Computed values

DFT (PBEsol) run on TiGeSi (C2/c, #15), (110)-oriented surface, 7.6 Å film finished: work function φ = 3.5 eV
AM05 run on LaCu2 (P6/mmm), (10-11) surface, 10.5 Å film finished: calculated bandgap energy = 0.0 eV
DFT (PBEsol) run on CuNiO4 (Imma, #74), (110)-oriented surface, 6.0 Å film finished: surface energy σ = 0.9 J m⁻²
r²SCAN+rVV10 run on GaInPAs, film, in (11-20) orientation,, about 8 Å thick (on the ordered crystal's own axes) finished: E_vac − E_CBM = 3.8 eV
optB88-vdW run on alpha-HfNBr, two-dimensional structure, 3 layers finished: VBM depth below vacuum = 6.5 eV
DFT (PBEsol) run on shandite Pb2Ni3S2, neutral V_Pb (8-fold site), 28-atom cell, from the pure elements (remark: doubtful) finished: ΔEf = 1.8 eV
DFT (PBEsol) run on MgO (Fm-3m, #225), As_O, 1 in 16 finished: a = 4.325 Å, mean dopant–neighbour distance over the 6 closest atoms = 2.371 Å, change in average atomic volume = 8.468 %
PW91 run on β-WSi2, (0001)-oriented surface, 8.9 Å film (remark: doubtful: it includes the strain energy of another functional's geometry) finished: surface energy σ = 1.9 J m⁻²
PET-OMat-S (machine-learned potential) run on La2RbCsSi8 (C2, #5) finished: arithmetic mean of the Voigt and Reuss shear moduli = 22.57 GPa, aggregate Young's modulus Y (VRH) = 59.28 GPa, maximum phonon frequency at Γ (simulation cell) = 387.4 cm-1, ΔH_mix relative to CsLaSi4 (C2221) and RbLaSi4 (C2221) = 2.219 meV per atom, ν (Hill average) = 0.314, polycrystalline longitudinal elastic wave velocity vl = 4.501 km s⁻¹
PBEsol+D3(BJ) run on β-SrSi2 (I4_1/amd, #141), (110)-oriented surface, 7.8 Å film finished: work function φ = 3.3 eV
DFT (PBEsol) run on PtAgCu2 (Pmm2) (remark: without LO-TO splitting) finished: highest Γ-point phonon frequency = 220 cm-1
DFT (PBEsol) run on YAlO3 (P3m1, #156), (11-20)-oriented surface, 5.0 Å film finished: surface energy σ = 0.4 J m⁻²
PBE+D3(BJ) run on BiSb3Se2Te4 (Cm) (remark: without LO-TO splitting) finished: highest Γ-point phonon frequency = 173 cm-1
DFT (PBEsol) run on Ru2SrAs2 (I4/mmm, #139), (100)-oriented surface, 8.3 Å film finished: DOS within ~0.2 eV of EF = 0.778 states/eV per atom
RPBE run on GaLiTe2 (R3m, #160), (11-20)-oriented surface, 6.5 Å film finished: calculated minimum direct band gap = 1.102 eV [expt.: bulk GaLiTe2 (chalcopyrite, I-42d): band gap = 2.31 eV]
rev-vdW-DF2 run on Hf2SSeTe2 (Cm, #8), two-dimensional structure, 4 layers finished: calculated bandgap energy = 0.0 eV
DFT (PBEsol) run on Al5N2P2As (R3m, #160), (11-20)-oriented surface, 3.6 Å film finished: avg. NN distance rNN = 2.084 Å, distance between the top and bottom atomic planes of the slab = 3.023 Å, shortest interatomic distance = 1.802 Å
DFT (PBEsol) run on CuCdO2 (P3m1, #156) finished: a = 3.334 Å, c lattice constant = 11.19 Å
DFT (PBEsol) run on monoclinic NaOH, (010)-oriented surface, 6.7 Å film finished: E_vac − E_CBM = 1.4 eV
DFT (PBEsol) run on L10 PtFe (P4/mmm, #123) finished: heat of formation = -0.2 eV per atom [expt.: formation enthalpy = -45.9 kJ/mol, or -0.238 eV per atom (give or take 0.02)]
PET-MAD-S 1.6 (machine-learned potential) run on InScN2 (P4/mmm, #123) finished: arithmetic mean of the Voigt and Reuss shear moduli = 125.4 GPa, aggregate Young's modulus Y (VRH) = 310.0 GPa, second-order elastic constant C11 = 391.4 GPa, second-order elastic constant C12 = 76.34 GPa, second-order elastic constant C13 = 125.5 GPa, second-order elastic constant C33 = 324.8 GPa
r2SCAN meta-GGA run on ZrHf2CN2 (P-3m1, #164), neutral Zr_Hf, 24-atom cell finished: DOS within ~0.4 eV of EF = 0.273 states/eV per atom
DFT (PBEsol) run on rock-salt ScP (Fm-3m), Si substituting for P, 1 in 16 finished: a = 5.262 Å, mean dopant–neighbour distance over the 6 closest atoms = 2.672 Å, change in average atomic volume = 0.504 %
DFT (PBEsol) run on AlGaInAs3 (P3m1, #156) finished: a = 4.108 Å, c lattice constant = 10.08 Å
PBE+D3 run on Cd2SeTe (R3m, #160), (11-20)-oriented surface, 8.9 Å film finished: calculated minimum direct band gap = 1.424 eV
PBE+D3(BJ) run on Zr2SSe2Te (P3m1, #156), As_Se (site 4 of 4), 1 in 12 (remark: doubtful) finished: DOS within ~0.4 eV of EF = 0.485 states/eV per atom
MACE-MPA-0+D3(BJ) (machine-learned potential) run on rutile-type ZrO2 (P42/mnm), (100) surface, 7.4 Å film finished: surface energy σ = 1.3 J m⁻² [expt.: ZrO2 (monoclinic, P21/c): mean surface energy = 2.9 J/m² (surface enthalpy, hydrated surface, averaged over facets, calorimetry on nanoparticles)]
r²SCAN+D4 run on CdSiBi2 (I-42d), (110) surface, 11.5 Å film finished: E_vac − E_CBM = 4.1 eV
rev-vdW-DF2 run on TaNb2N3 (Amm2), (010) surface, 7.4 Å film finished: DOS within ~0.2 eV of EF = 0.548 states/eV per atom
DFT-LDA run on CrFeCoZn (F-43m), (110) surface, 8.2 Å film (remark: doubtful) finished: total magnetic moment per atom = 0.9 μB per atom
PET-OMat-S (machine-learned potential) run on NiPtSi2 (Pmn2_1, #31), (100)-oriented surface, 3.5 Å film finished: surface energy σ = 1.4 J m⁻²
revPBE run on rock-salt PbS, (001)-oriented surface, 14.7 Å film finished: E_vac − E_CBM = 3.3 eV [expt.: PbS (Fm-3m): electron affinity = 4.6 eV (300 K)]